DFT results

GGA-PBEsol run on YCl (yttrium monochloride), nanosheet, strained +2.4% along both in-plane axes finished: mean NN distance = 2.754 Å, vertical distance between the top and bottom atoms = 6.214 Å, minimum first-shell distance around Cl = 2.754 Å, longest Cl–X distance (X = first-shell neighbor) = 2.754 Å
PBE0@PBE run on WO2Cl2 (Pmc21) finished: calculated E_gap = 3.93 eV [measured: WO2Cl2 (Cc): band gap = 2.8 eV (UV-vis diffuse reflectance)]
GGA-PBEsol run on cubic perovskite cesium tin fluoride finished: Voigt-Reuss-Hill Poisson ratio ν_VRH = 0.332, polycrystalline longitudinal sound velocity = 3.791 km s⁻¹, isotropic aggregate VS = 1.901 km s⁻¹, Debye temperature from elastic wave velocities = 230.2 K
GFN1-xTB (tight binding) run on GaAl5P3As3 (P3m1), +2% biaxial strain in the (0001) plane, other dimensions held finished: E_strain = 8.390 meV/atom, average in-plane stress (σxx + σyy)/2 (tensile > 0) = 2.913 GPa
PET-MAD-S 1.6 (machine-learned potential) run on ordered Al₀.₇₅In₀.₂₅N (Pm3̄m) finished: formation energy = -0.87 eV per atom
MACE-MPA-0 (machine-learned potential) run on Al₃SbAs₂ (P3m1), ε_biax = -1.5% in the (0001) plane finished: minimum optical phonon frequency ω_min at the Γ point (imaginary modes negative) = 55.67 cm⁻¹
PET-MAD-S 1.6 (machine-learned potential) run on Sn2Pb4C3Ge3 (P3m1) (remark: doubtful: it relaxed to a cell whose proportions differ from the given one's by over 8%) finished: volume = 23.5 Å³/atom
MACE-MPA-0 (machine-learned potential) run on ordered W₀.₅Mo₀.₅Se₂, nanosheet, in-plane uniaxial ε = +0.75%, ⊥ shortest lattice translation (remark: without LO-TO splitting) finished: maximum zone-center phonon frequency (no LO-TO splitting) = 315 cm⁻¹